| Compound | Space group | System | Method | Remark | Highest optical phonon frequency at Γ [cm⁻¹] | experiment |
|---|---|---|---|---|---|---|
| SbTe3 | P4/mmm | - | DFT-LDA | without LO-TO splitting | 160 | - |
| VAg$_3$ | Pm$\bar{3}$m | - | GGA-PBEsol | without LO-TO splitting | 197 | - |
| BaNb$_2$O$_6$ | C2/m | -1.6% uniaxial strain along [001] | r²SCAN | without LO-TO splitting | 854 | - |
| ordered Cd$_{0.2}$Hg$_{0.6}$Zn$_{0.2}$Se | R3m | - | r²SCAN | without LO-TO splitting | 217 | - |
| CdPb$_2$S$_3$ | Immm | on the lattice of MgPb2S3 | GGA-PBEsol | without LO-TO splitting | 243 | - |
| CuBC$_4$N$_4$ | P$\bar{4}$3m | -0.8% biaxial strain in the (001) plane | GGA-PBEsol | without LO-TO splitting | 2267 | - |
| 1T-SiTe$_2$ | - | -1.2% biaxial strain in the (0001) plane | r2SCAN+rVV10 | without LO-TO splitting | 328 | - |
| V$_6$WPt | I4/mmm | - | GGA-PBEsol | without LO-TO splitting | 319 | - |
| 2H-WS$_2$ | P6$_3$/mmc | +1.12% shear strain between [11-20] and [0001] | BEEF-vdW | without LO-TO splitting | 426 | unstrained WS2 (P63/mmc): highest zone-centre phonon 438.3 cm⁻¹ (powder, 300 K, infrared reflectance) |
| TiSe$_2$ | Fd$\bar{3}$m | - | r²SCAN | without LO-TO splitting | 309 | - |
| Mg3AuGa3Ge2 | P-62m | - | MACE-MPA-0 (machine-learned potential) | without LO-TO splitting | 186 | - |
| SrCaAuSb | F$\bar{4}$3m | -0.75% uniaxial strain along [100] | r²SCAN | without LO-TO splitting | 152 | - |
| ScPtPdIn | F$\bar{4}$3m | - | DFT-LDA | without LO-TO splitting | 226 | - |
| C$_2$H$_6$Zn | P2$_1$/c | - | PET-OMat-S+D3(BJ) (machine-learned potential) | without LO-TO splitting | 3061 | - |
| Pd4Ag3 | I4/mmm | - | r²SCAN | without LO-TO splitting | 196 | - |
| Fe$_2$BC | Amm2 | - | r²SCAN | without LO-TO splitting | 905 | - |